Calculated properties

According to GGA-PBEsol, Ni4Ti3 (space group #139) has a mean atomic volume of 12.7 Å3/atom. In the lab, Ni4Ti3 (R-3) shows a volume of 13.03 Å³/atom (293 K, diffraction).

According to rigid-ion Morse (force field), Ti2ZrBa3O9 (space group #38) (6 GPa) has a mean atomic volume of 13.0 Å3/atom.